Calculations on Hg1 Pb1 S2 (space group P4̄m2, #115) with RPA@r2SCAN yield a formation energy of -0.28 eV/atom.
Calculations on MnP-type molybdenum monoarsenide with HSE12 yield a calculated band gap of 0.00 eV.
Calculations on PbCdSe2 (space group Pmc21) with GGA-PBEsol (remark: without LO-TO splitting) yield a highest zone-center phonon frequency of 191 cm-1.
With GGA-PBEsol, we obtain for Ga1 Ir2 Mn1 (space group P4/mmm, #123) (ferromagnetic alignment) (remark: doubtful: the average over energy may be far from the value at the Fermi level itself, and can even change the other way) a spin polarisation near the Fermi level of 74.07 %.
Calculations on Cu2 Mn1 Rh5 (space group I4/mmm, #139) (+1.6% biaxial strain parallel to (100)) with GGA-PBEsol yield a net magnetic moment of 0.23 μB/atom.
Calculations on ordered Sc₄.₅Al₁.₅N (space group P3̄m1, #164) with r2SCAN meta-GGA yield a volume of 18.6 Å³/atom.
Calculations on S4 Se4 Sn3 W1 (space group R3m, #160) with mBEEF yield a calculated band gap of 0.00 eV.
Calculations on NiRhPdGa (space group F-43m) (-2% biaxial strain in the (001) plane) with DFT-LDA yield a net magnetic moment of 0.17 μB/atom.
With DFT-LDA, we obtain for As2 Ba3 O1 Zn1 (space group P4/mmm, #123) (at p = 1 GPa) a mean electron effective mass of 0.26 m_e.
Calculations on ordered IrSnSe₀.₅S₀.₅ (space group Pc, #7) (+2.4% biaxial strain parallel to (010)) with HSE06 hybrid DFT yield a calculated band gap of 0.96 eV.
With GGA-PBEsol, we obtain for Al1 N1 Nb1 (space group P4/nmm, #129) a density of states within about 0.2 eV of the Fermi level of 0.369 states/eV per atom.
With BEEF-vdW, we obtain for Al3 Cr1 Ni2 (space group P4/mmm, #123) (-2% biaxial strain parallel to (001)) (remark: not the ground state) a density of states within about 0.4 eV of the Fermi level of 0.652 states/eV per atom and a largest spin moment on one atom of 1.934 μB.
With GGA-PBEsol, we obtain for In3AlP2Sb2 (space group Cm) a volume of 28.0 Å³/atom.
With HSE06 hybrid DFT, we obtain for Cd6 Pt1 Rh2 (space group P3̄m1, #164) a density of states within about 0.2 eV of the Fermi level of 0.266 states/eV per atom.
Calculations on an atomically thin sheet of Ge1 Se6 Sn2 with r2SCAN meta-GGA yield an electron affinity of 5.48 eV.
With HSE06 hybrid DFT, we obtain for In2Ga3P5 (space group Cm) (remark: doubtful: the k-mesh, or the interpolation on it, may be too coarse) a calculated smallest direct gap of 2.048 eV. When Ga0.6In0.4P (alloy, F-43m) is measured, the optical gap is 1.85 eV (approximate, 3.5-4 nm film made by ion implantation on GaP(111), optical absorption).
Calculations on Hf1 O5 Se1 Zr1 (space group Pm, #6) with rev-vdW-DF2 yield a shear modulus (Hill average) of 33.60 GPa, a Young's modulus (Hill average) of 86.56 GPa and a Poisson's ratio (Hill average) of 0.288.
Calculations on Lu1 N2 Y1 (space group P3̄m1, #164) (+2.4% biaxial strain parallel to (0001)) with PET-MAD-S 1.6 (machine-learned potential) yield an energy relative to the unstrained cell of 17.74 meV/atom and a mean in-plane stress, positive in tension of 8.206 GPa.
Calculations on Cd3 S4 Se2 Zn3 (space group C2/m, #12) with r2SCAN meta-GGA yield a calculated band gap of 0.41 eV.
With r2SCAN meta-GGA, we obtain for Cl6 Pt1 Ra1 (space group R3̄m, #166) (+0.75% biaxial strain parallel to (0001)) an onset of strong absorption (10 per μm) of 2.628 eV, a reflectance at 589 nm of 18.18 %, a refractive index at 589 nm of 2.485, an extinction coefficient at 589 nm of 0.050, a refractive index at 193 nm of 1.374 and an extinction coefficient at 193 nm of 0.167.
With mBEEF, we obtain for Ti3Ni2Zn (space group P4/mmm) (remark: doubtful: it includes the strain energy of another functional's geometry) a formation energy of -0.31 eV/atom.
Calculations on Al2W2O7 (space group C2/m) with r2SCAN meta-GGA (remark: doubtful) yield a volume of 11.1 Å³/atom.
Calculations on Cu1 Ga1 Mg2 Se4 (space group I4̄, #82) with r2SCAN meta-GGA yield a calculated smallest direct gap of 1.457 eV.
With GGA-PBEsol, we obtain for Ag3PSe4 (space group Pmn21) (+1.5% biaxial strain in the (001) plane) a volume of 23.7 Å³/atom.
Calculations on manganese aluminium boride MAB phase with DFT-LDA yield a net magnetic moment of 0.14 μB/atom.
Calculations on Ga5 Mn2 Sc1 (space group I4/mmm, #139) (FM spin arrangement) with GGA-PBEsol yield a lattice constant a of 3.886 Å, a lattice constant c of 15.57 Å, a density of 7.111 g/cm³ and a mean distance to the nearest neighbour of 2.581 Å.
With TASK, we obtain for Pb2HgO2Cl2 (space group C2/m) an onset of strong absorption (10 per μm) of 4.362 eV, a reflectance at 589 nm of 12.68 %, a refractive index at 589 nm of 2.106, an extinction coefficient at 589 nm of 0.000, a refractive index at 193 nm of 2.338 and an extinction coefficient at 193 nm of 1.060.
Calculations on Ba2Nb5O9 (space group P4/mmm) (+1.5% biaxial strain in the (100) plane) with r2SCAN+D3(BJ)+SOC yield a volume of 13.6 Å³/atom. When unstrained Ba2Nb5O9 (P4/mmm) is measured, the volume is 13.29 Å³/atom (diffraction).
With DFT-LDA, we obtain for PdCo2PtIn2 (space group P3m1) a volume of 14.5 Å³/atom.
With rVV10, we obtain for C₆H₄S₄ (space group P2₁/c, #14) (at p = 4.5 GPa) (remark: doubtful) a mean electron effective mass of 1.12 m_e.
Calculations on rosiaite (lead metaantimonate) (-3% biaxial strain parallel to (0001)) with DFT-LDA yield a volume of 14.0 Å³/atom. In experiments on unstrained PbSb2O6 (P-31m), the volume is 14.54 Å³/atom (diffraction).
Calculations on As3 Ga1 In3 N1 (space group R3m, #160) (at p = 2 GPa) with DFT-LDA yield a density of states within about 0.2 eV of the Fermi level of 0.129 states/eV per atom.